Calculated properties

crystal & space group & system & method & remark & result & experimental value \\
\hline
strontium pernitride & I4/mmm & - & HSE12 & - & calculated E$_g$ 0.00 eV & - \\
AlB$_4$Hf & P6/mmm & 1 + 1 superlattice & DFT-r2SCAN & - & ρ$_{ph}$(300 K) in the ab plane 10.85 μΩ·cm; phonon resistivity ρ$_{ph}$ parallel to c at T = 300 K 11.23 μΩ·cm; λ$_{ep}$ 0.393; electronic mean free path at T = 300 K 12.48 nm & - \\
Al$_2$BP$_3$ & I$\bar{4}$m2 & +4.5% shear strain between [001] and [110] & DFT-PBEsol & without LO-TO splitting & highest optical phonon frequency at Γ 643 cm⁻¹ & - \\
Al$_4$As$_4$CdS & R3m & +1% biaxial strain in the (10-10) plane & r2SCAN0 & - & calculated lowest direct band-gap energy E$_{dir}$ 3.161 eV & - \\
calcium indium oxide & Cmcm & +0.5% biaxial strain in the (100) plane & r2SCANh & - & calculated lowest direct band-gap energy E$_{dir}$ 3.247 eV; ΔE vs. the undeformed cell 0.663 meV atom⁻¹; mean in-plane stress (negative in compression) 1.686 GPa & unstrained CaIn2O4 (Pnma): band gap 3.2 eV (powder, approximate, RuO2-loaded photocatalyst) \\
BBa$_3$O$_3$P & P6$_3$/mmc & - & DD-r2SCANH & - & calculated lowest direct band-gap energy E$_{dir}$ 3.200 eV & - \\
orthorhombic zinc germanium dinitride & - & +2.25% biaxial strain in the (001) plane & HSE06+BSE & - & BSE refractive index at 589 nm 2.506 & ZnGeN2 (Pna21): refractive index 2.46 (film, at 632.8 nm, along c, ellipsometry) \\
HfN$_3$NbZr & P$\bar{6}$m2 & - & PET-MAD-S 1.6 (machine-learned potential) & without LO-TO splitting & highest optical phonon frequency at Γ 664 cm⁻¹ & - \\
Cl$_8$MgZn$_3$ & C2 & - & DFT-PBEsol & - & D$_{calc}$ 2.594 g/cm³; average nearest-neighbor distance 2.270 angstrom; conventional unit-cell parameter β 90.03 deg; mean separation ⟨d⟩ between zinc and its 4 closest neighbors 2.265 angstrom; mean separation ⟨d⟩ between magnesium and its 4 closest neighbors 2.352 angstrom & - \\
orthorhombic BaSi2 & Pnma & +1.6% biaxial strain in the (010) plane, other dimensions held & evGW@r2SCAN & - & calculated lowest direct band-gap energy E$_{dir}$ 1.756 eV & BaSi2 (Pnma): smallest direct gap 1.39 eV (film, 500 nm, 295 K, direct absorption edge from photocurrent spectrum) \\
Al$_4$CoRu$_2$ & R$\bar{3}$m & - & r2SCAN+rVV10 & - & E$_f$ -0.46 eV per atom & - \\
NbSi$_2$Ta$_2$ & P4/mbm & - & optB88-vdW & - & E$_f$ -0.48 eV per atom & - \\
HgPb$_4$STe$_4$ & R3m & - & PET-OMAD-S (machine-learned potential) & - & average volume per atom 30.5 Å^3/atom & - \\
HfNb$_2$S$_8$Sn & P2/m & - & r2SCAN+D3(BJ) & - & average volume per atom 21.3 Å^3/atom & - \\
F$_3$K$_3$MoO$_3$ & R3 & - & DFT-r2SCAN & - & E$_f$ -2.68 eV per atom & - \\
BeMn$_2$O$_3$ & Imm2 & on the lattice of BeZn2O3 & PET-OMat-S (machine-learned potential) & without LO-TO splitting & highest optical phonon frequency at Γ 818 cm⁻¹ & - \\